Simulation summary

HfSiO4 (hafnium silicate) (Cmmm) by DFT-PBEsol -> lattice parameter along the a axis 6.333 Å, unit cell dimension b 6.515 Å, lattice constant c 2.953 Å, mass per unit volume 7.376 g/cm^3, average nearest-neighbour interatomic distance 1.848 Å, min. internuclear distance 1.765 Å [lab value: HfSiO4 (hafnon (zircon type), I41/amd): density 6.97 g/cm³]
LaPt5 (P6/mmm) by DFT-PBEsol -> lattice parameter along the a axis 5.377 Å, lattice constant c 4.367 Å [lab value: a = 5.39, c = 4.38 Å (quoted from Pearson's handbooks)]
WMoTe4 (P-6m2) by rev-vdW-DF2 -> lattice parameter along the a axis 3.535 Å, lattice constant c 14.08 Å
YB2C2 (P4/mbm) by DFT-PBE -> lattice parameter along the a axis 5.351 Å, lattice constant c 3.575 Å [lab value: a = 5.351, c = 3.561 Å (powder X-ray diffraction)]
NiAgAl2 (C2/m) by DFT-PBE -> lattice parameter along the a axis 8.494 Å, unit cell dimension b 2.845 Å, lattice constant c 4.956 Å, mass per unit volume 6.247 g/cm^3, average nearest-neighbour interatomic distance 2.564 Å, β angle of the conventional unit cell 101.8 degrees
Li3N (lithium nitride) (P6/mmm) by DFT-PBEsol -> lattice parameter along the a axis 3.608 Å, lattice constant c 3.846 Å, mass per unit volume 1.334 g/cm^3, average nearest-neighbour interatomic distance 2.003 Å, min. internuclear distance 1.923 Å [lab value: a = 3.651, c = 3.872 Å (alpha, hexagonal, 300 K, powder XRD), density 1.27 g/cm³]
rock-salt ZnO (Fm-3m) by DFT-PBEsol -> lattice parameter along the a axis 4.266 Å, mass per unit volume 6.963 g/cm^3, average nearest-neighbour interatomic distance 2.133 Å, average distance between O and its 6 nearest neighbours 2.133 Å [lab value: a = 4.27 Å (rock salt, 298 K, high-pressure phase, extrapolated to zero pressure, high-pressure X-ray diffraction), density 6.91 g/cm³ (rock salt)]
Al2NP (R-3m), Se at the P position (Se_P), 1/7 substitution by DFT-r2SCAN -> lattice parameter along the a axis 3.195 Å, lattice constant c 16.33 Å, doped-site bond distance d_avg, averaged over the 6 nearest neighbours 2.518 Å, volume change per atom 1.978 %
LaOs2Si2 (I4/mmm) by DFT-r2SCAN -> lattice parameter along the a axis 4.239 Å, lattice constant c 9.997 Å, mass per unit volume 10.64 g/cm^3, average nearest-neighbour interatomic distance 2.572 Å, min. internuclear distance 2.396 Å [lab value: a = 4.199 Å]
BeZn2S3 (P3m1) by DFT-r2SCAN -> lattice parameter along the a axis 3.691 Å, lattice constant c 9.077 Å, mass per unit volume 3.659 g/cm^3, average nearest-neighbour interatomic distance 2.216 Å, min. internuclear distance 2.090 Å
IrPtSi2 (P21/m) by DFT-PBE -> lattice parameter along the a axis 5.473 Å, unit cell dimension b 3.580 Å, lattice constant c 6.094 Å, β angle of the conventional unit cell 90.65 degrees
Li4Au2GaAs (R3m) by DFT-PBEsol -> lattice parameter along the a axis 4.364 Å, lattice constant c 21.79 Å
As2Sb2SeTe5 (Cm) by DFT-PBE -> lattice parameter along the a axis 7.205 Å, unit cell dimension b 4.160 Å, lattice constant c 20.72 Å
Mo6IrPt (Pm-3), Ni at the Pt position (Ni_Pt), 1/4 substitution by DFT-PBE -> lattice parameter along the a axis 4.985 Å, doped-site bond distance d_avg, averaged over the 12 nearest neighbours 2.731 Å, volume change per atom -0.878 %
Ti3NbSi8 (Cm), Hf at the Ti position (Hf_Ti) (site 1 of 2), 1/6 substitution by DFT-PBE -> lattice parameter along the a axis 7.138 Å, unit cell dimension b 7.218 Å, lattice constant c 7.121 Å, doped-site bond distance d_avg, averaged over the 10 nearest neighbours 2.726 Å, volume change per atom 1.908 %
Ag2PbSnSe4 (I-4), Bi at the Sn position (Bi_Sn), 1/4 substitution by DFT-PBEsol -> lattice parameter along the a axis 6.084 Å, lattice constant c 12.79 Å, doped-site bond distance d_avg, averaged over the 4 nearest neighbours 2.813 Å, volume change per atom 0.182 %